Calculated properties

| formula | space group | case | method | remark | result | expt. |
|---|---|---|---|---|---|---|
| orthorhombic lithium monouranate | Pnma | - | DFT (r2SCAN) | - | surface V_O formation energy 3.76 eV | - |
| DyZnAsO | P4/nmm | - | DFT (r2SCAN) | - | volume per atom 17.1 Å³/atom | - |
| rhombohedral yttrium nickel germanide (YNi<sub>6</sub>Ge<sub>4</sub>) | R-3m | (10-17) slab | DFT (r2SCAN) | - | electron work function 4.20 eV | - |
| rhombohedral lithium bismuth sulfide (LiBiS<sub>2</sub>) | R-3m | - | r2SCAN with spin-orbit coupling | - | Rashba contribution to the spin texture at the conduction band edge (r2SCAN) 0.00 %; valley splitting at the valence band maximum (r2SCAN) 0.000 meV | - |
| orthorhombic magnesium zirconium molybdate | Pna2<sub>1</sub> | - | DFT (r2SCAN) | - | volume per atom 17.9 Å³/atom | volume 17.60 Å³/atom (298 K, diffraction) |
| double perovskite BiNdSr<sub>2</sub>O<sub>6</sub> | - | - | hybrid DFT (HSE06) | 4f levels left out | theoretical band gap E<sub>g</sub> 3.65 eV | - |
| tetragonal LaCuSn<sub>2</sub> intermetallic | P4/nmm | - | DFT (r2SCAN) | - | theoretical band gap E<sub>g</sub> 0.00 eV | - |
| orthorhombic SnCdCu<sub>2</sub>Te<sub>2</sub>S<sub>2</sub> | Fmm2 | - | DFT (r2SCAN) | - | theoretical density 5.53 g cm⁻³; E<sub>hull</sub> (compound itself excluded from the hull) 59 meV atom⁻¹; cohesive energy per atom 3.16 eV/atom | - |
| monoclinic zirconium nickel germanide (Zr<sub>2</sub>NiGe) | P2<sub>1</sub>/m | - | DFT (r2SCAN) | - | theoretical density 7.27 g cm⁻³; E<sub>hull</sub> (compound itself excluded from the hull) 44 meV atom⁻¹; cohesive energy per atom 5.68 eV/atom; DOS at E<sub>F</sub> 0.79 per eV per atom | - |
| tetragonal calcium copper phosphide (CaCu<sub>4</sub>P<sub>2</sub>) | P4<sub>2</sub>/mnm | - | r2SCAN+rVV10 | - | elongation of the equilibrium crystal shape 1; flatness of the crystal's equilibrium form 1.04; Wulff-averaged surface energy 1.273 J/m2; energy of formation of a 5 nm nanocrystal -0.379 eV/atom; ECS sphericity 0.95 | - |
| tetragonal In<sub>2</sub>ZnGeN<sub>4</sub> | I-42m | - | hybrid DFT (HSE06) | - | bulk modulus K at the HSE06 level 160 GPa; shear modulus (HSE06) 76 GPa; HSE06 Young's modulus 197 GPa | - |
| tetragonal pentatantalum trisilicide | - | H<sub>i</sub> | DFT (r2SCAN) | - | H binding energy (one added atom) 0.09 eV; relaxation volume of one H interstitial 1.6 Å³; H-induced change in net cell magnetic moment (one atom added) 0.00 μ_B | - |
| rhombohedral calcium bismuth telluride (CaBi<sub>2</sub>Te<sub>4</sub>) | R-3m | (0001) slab | DFT (r2SCAN) | - | surface energy γ 0.04 J/m2 | - |
| orthorhombic zirconium aluminum carbide (Zr<sub>4</sub>AlC<sub>2</sub>) | Cmcm | O in dilute solid solution | DFT (r2SCAN) | - | E<sub>sol</sub>(O_C) -5.92 eV; E<sub>sol</sub>(O_C) at the solubility limit -0.13 eV; change in supercell volume on replacing one carbon atom with oxygen -3.2 Å³ | - |
| cubic cadmium scandium sulfide (CdSc<sub>2</sub>S<sub>4</sub>) | Fd-3m | - | the study of doping limits (r2SCAN, against HSE06's band edges) | - | E<sub>C</sub> − E<sub>F</sub> at the n-type doping limit -0.62 eV; p-type Fermi level limit above E<sub>v</sub> 0.24 eV | - |
| tetragonal rubidium cadmium tin iodide (Rb<sub>24</sub>Cd<sub>7</sub>SnI<sub>40</sub>) | I-4m2 | - | HSEsol | - | formation energy from the elements -1.30 eV/atom | - |